DFT results

SnSi2 (C2/m, No. 12), (100) surface, hydrogen-terminated film, 6.2 Å thick by SCAN => ionisation energy 5.02 eV
H2FeO2 (P-3m1), sheet, 3 layers by vdW-DF => ionisation energy 1.79 eV
ScSbSTe2 (R3m, No. 160), two-dimensional (2D) nanosheet, 1-layer slab by LDA (remark: doubtful) => ionisation energy 4.24 eV
CuPt-ordered In0.5Ga0.5As (R3m, No. 160), (11-20) surface, thickness t = 4.2 Å by GGA-PBE => ionisation energy 5.11 eV
stishovite (SiO2), (001) surface, thickness t = 6.7 Å by revPBE => ionisation energy 6.70 eV; vs experimental value: SiO2 (amorphous): ionisation energy 9.4 eV
Cd2SnO4 (Pbam), (010) surface, 15.2 Å film by HSE06@PBE => ionisation energy 7.12 eV
t-HfO2, (100) surface, thickness t = 12.4 Å by GGA-PBE => ionisation energy 5.36 eV
wurtzite ZnSe (P63mc, No. 186), (10-10) surface, thickness t = 6.9 Å by GGA-PBEsol => ionisation energy 5.67 eV; vs experimental value: ZnSe (F-43m): ionisation energy 6.7 eV (sum of band gap and electron affinity)
AlBN2 (Cm, No. 8), (010) surface, thickness t = 6.7 Å by LDA => ionisation energy 5.30 eV
InSbSeTe2 (R3m, No. 160), two-dimensional (2D) nanosheet, 2 ML by GGA-PBEsol (remark: doubtful) => ionisation energy 4.52 eV
orthorhombic GeS (Pnma, No. 62), two-dimensional (2D) nanosheet, 2 ML by LDA => ionisation energy 4.81 eV; vs experimental value: GeS (orthorhombic layered, Pnma): ionisation energy 5.74 eV (XPS)
ordered Cd0.5Zn0.5Se0.5Te0.5 (R3m, No. 160), (11-20) surface, thickness t = 6.6 Å by HSE06@PBE => ionisation energy 6.00 eV
Ga2InSbAs2 (P3m1, No. 156), (11-20) surface, thickness t = 6.4 Å by HSE => ionisation energy 5.28 eV
Ga2NP (P3m1), (11-20) surface, 5.3 Å film by vdW-DF2 => ionisation energy 5.62 eV
WSeS (C2/m, No. 12), two-dimensional (2D) nanosheet, 2 ML by LDA => ionisation energy 5.34 eV
ordered W0.8Mo0.2S2 (Cm, No. 8), two-dimensional (2D) nanosheet, 1-layer slab by PBE+D3(BJ) => ionisation energy 5.73 eV